Al4Ni3 [C2/m] was studied in DFT-PBE, where its DOS near E_F (about ±0.2 eV) equals 0.496 states/eV per atom.
Ge substituting for Ga (next to 1 Ga and 3 Se) in InGa3Te2Se2 [P3m1] (1 in 12) was studied in revPBE+D3(BJ) (remark: doubtful: it includes the strain energy of another functional's geometry), where its ΔE_sub equals 1.3 eV.
HfO6SiSn [P2] was studied in DFT-PBE (remark: doubtful: it includes the strain energy of another functional's geometry), where its energy relative to the composition-weighted average of SnSi2O6 and SnHf2O6 in their C222 forms equals -3.682 meV/atom.
Within WC, the Ag3Zn(0001) surface [P6_3/mmc] (4.6 Å slab) (remark: doubtful: it includes the strain energy of another functional's geometry) is found to have an E_surf of 0.9 J/m2.
Within HSE06@PBE, the t-zirconium dioxide(100) surface (8.9 Å slab) is found to have a conduction band minimum below the vacuum level of 1.3 eV. When ZrO2 (phase not stated) is measured, the electron affinity is 2.07 eV.
Within LAK, a W_Zr center in zirconium trialuminide (ZrAl3) [C2/m] (1 out of 8) (remark: doubtful: it includes the strain energy of another functional's geometry) is found to have a ΔE_sub of 2.2 eV.
Within DFT-PBE, the (010) surface of Al2O3 [Pnnm] (9.7 Å film) is found to have an E_surf of 1.6 J/m2. Measurements on Al2O3 (phase not stated) find a mean surface energy of 0.905 J/m² (face).
A sheet of HfSSe [P2/m] (2 layers) was studied in optB88-vdW, where its cleavage energy E_cl equals 0.4 J/m2.
A sheet of SnSb2Te4 was studied in DFT-PBE, where its lattice constant a equals 4.359 Å and its height difference Δz between the highest and lowest atoms equals 11.12 Å.
ordered NaBr0.5Cl0.5 [P4/mmm] was studied in DFT-PBEsol, where its V/N equals 24 Å3/atom.
BaYbPBr [R3m] was studied in PET-OMat-S (machine-learned potential) (remark: doubtful: it relaxed to a cell whose proportions differ from the given one's by over 8%), where its second-order elastic constant C44 equals 17.02 GPa.
the Ag2O4SnZn(010) surface [C2/m] (8.0 Å slab) was studied in DFT-PBE (remark: doubtful: the k-points may have missed a band edge, or a crossing of bands), where its conduction band minimum below the vacuum level equals 5.1 eV.
Within MACE-MPA-0 (machine-learned potential), cubic perovskite barium zirconate is found to have an aggregate compressional wave velocity V_P of 6.652 km/s, an aggregate shear-wave velocity V_S of 3.788 km/s and a Debye characteristic temperature from elastic data of 503.6 K. Measurements on BaZrO3 (Pm-3m) find a Debye temperature of 544 K (from elastic constants, ultrasonic pulse echo).
Within DFT-PBE, Hf substituting for Zr in ZrTiN2 [P4/mmm] (12.5% Hf) is found to have a DOS near E_F (about ±0.4 eV) of 0.396 states/eV per atom.
A 2D form of orthorhombic germanium selenide (layer count 2) was studied in rev-vdW-DF2, where its conduction band minimum below the vacuum level equals 3.7 eV. When GeSe (Pnma) is measured, the electron affinity is 4.27 eV (ionisation energy less the band gap).
Within optB88-vdW, a Sb_Te center (next to 3 Pt) in HfPtSe2Te2 [P3m1] (1 out of 8) is found to have a DOS near E_F (about ±0.4 eV) of 0.286 states/eV per atom.
The (11-20) face of yttrium scandate (YScO3) [P3m1] (7.1 Å slab) was studied in DFT-PBEsol, where its valence band maximum below the vacuum level equals 4.6 eV.
A 2D form of O3PbSn2 [P2_1/m] (layer count 2) was studied in rev-vdW-DF2, where its valence band maximum below the vacuum level equals 4.6 eV.
Within DFT-PBEsol, a neutral F_i center in ordered Cd0.5Hg0.5Se [P-4m2] (32 atoms per supercell, pure elements as reference) is found to have an energy of formation of -1.5 eV.
Within PET-OMAD-S (machine-learned potential), a B_C center (site 4 of 5) in ordered Sn0.2Si0.8C [R3m] (1 out of 15) is found to have a ΔE_sub of 1.5 eV.
the ordered PbS0.5Se0.5(010) surface [C2/m] (8.4 Å slab) was studied in HSE06@PBE, where its valence band maximum below the vacuum level equals 5.0 eV.
A P_O center in iridium oxide (IrO2) [P4_2/mnm] (1 out of 16) was studied in DFT-PBE, where its ΔE_sub equals 2.2 eV.
A Pt_Au center in CaF2-type AuIn2 (1 out of 8) was studied in DFT-PBE (remark: doubtful), where its DOS near E_F (about ±0.4 eV) equals 0.343 states/eV per atom.
B substituting for N in Fe3N [P6322] (16.7% B) was studied in DFT-PBE, where its lattice constant a equals 4.668 Å, its c equals 4.323 Å, its ⟨d⟩ from the doped site to its 6 NNs equals 1.975 Å and its volumetric strain based on volume per atom equals 0.753 %.